DFT results

Compound & Symmetry & Theory & Volume [Å³/atom] & lab value \\
\hline
BiSiSe3 & R-3 & r2SCAN+rVV10 & 27 & - \\
Cu23Y6 & #225 & DFT-r2SCAN & 15 & - \\
Ag24PoS7Br8 & P-1 & r2SCANh & 23 & - \\
KInTe2 & I4/mcm & r2SCAN+rVV10 & 34 & volume = 33.53 Å³/atom (diffraction) \\